CrRh2Sn (I4/mmm): calculated and measured properties

### Lattice constant c
| source | value | notes |
|---|---|---|
| PBEsol | 7.244 Å | calculated |
| r2SCAN | 7.18 Å | calculated |
| lab | 7.16 Å | - |
| lab | 7.291 Å | tetragonally distorted Heusler |

### Lattice constant a
| source | value | notes |
|---|---|---|
| r2SCAN | 4.106 Å | calculated |
| PBEsol | 4.031 Å | calculated |
| lab | 4.093 Å | tetragonally distorted Heusler |
| lab | 4.09 Å | - |